Q: What does DFT-r2SCAN give for TaVO₄ in R-3m, #166?
A: The calculated VBM–CBM gap is 1.32 eV.

Q: What does DFT-r2SCAN give for a sheet of TiBr2 (+2.4% uniaxial strain along a shortest lattice vector)?
A: The strain energy per atom is 3.812 meV per atom and the in-plane uniaxial stress (+ tensile, − compressive) is 1.508 N/m.

Q: What does DFT-PBE give for GeSi2N4 in Pm?
A: The shortest center-to-vertex distance in the Si coordination polyhedron is 1.727 Å and the maximum first-shell bond length around silicon is 1.785 Å.

Q: What does r2SCAN+D4 give for Bi₅SbSe₄Te₅ in Cm, #8 ((001) biaxial strain, ε = +2.4%)?
A: The calculated VBM–CBM gap is 0.19 eV.

Task: estimate the DFT-r2SCAN result for Pd₂Pt₄GeSi₂ in Immm, #71.
Answer: DOS near EF (about ±0.2 eV) 0.277 states/eV per atom

Task: estimate the DFT-PBEsol result for NiSi in Pnma (on the lattice of NiGe).
Answer: DOS near EF (about ±0.2 eV) 0.279 states/eV per atom

Q: What does DFT-PBEsol give for ordered Sn₀.₅Si₀.₅O₂ in Cmmm, #65 ((100) biaxial strain, ε = -1.5%)?
A: The atomic volume is 9.7 A^3/atom.

Q: What does DFT-PBE give for PbGe3 in P-6m2 (on the lattice of SnGe3)?
A: The DOS near EF (about ±0.2 eV) is 0.142 states/eV per atom.

Task: estimate the PBE+U result for Pt₆GdLiO₈ in Pm-3, #200.
Answer: atomic volume 12.4 A^3/atom

Task: estimate the LAK result for Ga₂In₂SeTe₃ in Fmm2, #42 (at a pressure of 1.5 GPa).
Answer: atomic volume 31.2 A^3/atom

Q: What does DFT-PBE give for PbAlMn in P4/nmm, #129?
A: The DOS near EF (about ±0.2 eV) is 0.495 states/eV per atom, the spin polarization near the Fermi level is 27.71 % and the largest on-site spin moment is 2.550 μB.

Experimentally, In6S7 (P21/m) has a band gap of 0.93 eV (optical band-edge spectroscopy).
Q: What does DFT-PBE give for In6S7 in P21/m (remark: doubtful: the gap is so narrow that the bands may be crossed or inverted)?
A: The calculated VBM–CBM gap is 0.10 eV.

Q: What does revPBE give for Al₂Nb₃Hf₃C₄ in P-3m1, #164 (ε_[0001] = +1.5%, uniaxial)?
A: The calculated VBM–CBM gap is 0.00 eV.

Q: What does TPSS give for cubic perovskite rubidium manganese trifluoride?
A: The largest on-site spin moment is 4.539 μB.

Q: What does vdW-DF2 give for K2ClBr in R-3m (-1% biaxial strain in the (0001) plane)?
A: The strain energy per atom is 0.518 meV per atom and the average of the two in-plane principal stresses (tension taken as positive) is -0.247 GPa.

Task: estimate the DFT-PBEsol result for Sn₂NiPdAg₄ in P-4m2, #115 (shear strain of +3% between the [001] and [110] directions).
Answer: calculated VBM–CBM gap 0.00 eV

Task: estimate the PET-OMat-S (machine-learned potential) result for HfSiC2 in P3m1 (remark: without LO-TO splitting).
Answer: highest phonon wavenumber at q = 0 (without LO–TO splitting) 809 1/cm

Task: estimate the PET-MAD-S 1.6 (machine-learned potential) result for SnCaNCl in R3m, #160 (remark: without LO-TO splitting).
Answer: highest phonon wavenumber at q = 0 (without LO–TO splitting) 479 1/cm

Q: What does BLYP give for an atomically thin sheet of As₂SeS₂?
A: The IP is 5.32 eV.

Task: estimate the PET-OMat-S (machine-learned potential) result for InAu₂Sb in P4/mmm, #123 (remark: doubtful: it relaxed to a cell whose proportions differ from the given one's by over 8%; without LO-TO splitting).
Answer: highest phonon wavenumber at q = 0 (without LO–TO splitting) 95 1/cm

Q: What does DFT-PBE give for NiCoFe in P2/m, #10?
A: The DOS near EF (about ±0.2 eV) is 0.824 states/eV per atom, the spin polarization near the Fermi level is -62.58 % and the largest on-site spin moment is 2.649 μB.

Experimentally, AgCl (Fm-3m) has a smallest direct gap of 5.15 eV.
Task: estimate the DFT-r2SCAN result for rock-salt silver(I) chloride.
Answer: calculated minimum direct band gap 3.567 eV

Task: estimate the DFT (LDA) result for ordered SrBr₁.₅I₀.₅ in P-6m2, #187 ((10-10) biaxial strain, ε = +1.5%).
Answer: wavenumber of the lowest-lying optical phonon at the Brillouin zone centre (negative if imaginary) 13.77 1/cm, average electronic part of the relative permittivity 2.841 and zero-frequency electronic refractive index (directional average) 1.686

Task: estimate the DFT-PBEsol result for RuScLa₂O₆ in P4/mmm, #123 (at a pressure of 6 GPa).
Answer: magnetic moment 0.06 μB per atom

Q: What does PBE+D3(BJ) give for MoTi₃S₇Se in P3m1, #156 (ε_[11-20] = +1.2%, uniaxial)?
A: The average strain perpendicular to the loading direction is -0.308 %.

Q: What does DFT-PBEsol give for Nb₂PbCaO₆ in P4/mmm, #123?
A: The formation energy is -2.48 eV per atom.

Task: estimate the rev-vdW-DF2 result for manganese phosphorus trisulfide in C2/m, #12.
Answer: atomic volume 19.9 A^3/atom

Q: What does DFT-HSE06 give for Li₂Na₂TeSe₃ in P3m1, #156 (at a pressure of 1 GPa)?
A: The calculated minimum direct band gap is 0.859 eV.

Task: estimate the PET-OMAD-S (machine-learned potential) result for In3AlAsSb3 in Pmm2.
Answer: wavenumber of the lowest-lying optical phonon at the Brillouin zone centre (negative if imaginary) 39.44 1/cm

Task: estimate the rev-vdW-DF2 result for MoSnSe₄ in P2/m, #10.
Answer: lattice constant a 5.733 Å, b-axis lattice constant 3.563 Å, unit-cell edge length c 6.908 Å, crystallographic density Dx 6.251 g/cc, mean nearest-neighbour distance 2.582 Å and conventional-cell β 92.90 deg

Task: estimate the PET-OMAD-S (machine-learned potential) result for Nb₃CN₂ in Pmmn, #59 ((001) biaxial strain, ε = -3%).
Answer: atomic volume 10.4 A^3/atom

Measurements on unstrained K2MoCl6 (Fm-3m) find a volume of 26.55 Å³/atom (diffraction).
Task: estimate the DFT-PBEsol result for potassium hexachloromolybdate(IV) in Fm-3m, #225 ((111) biaxial strain, ε = +2.25%).
Answer: atomic volume 26.0 A^3/atom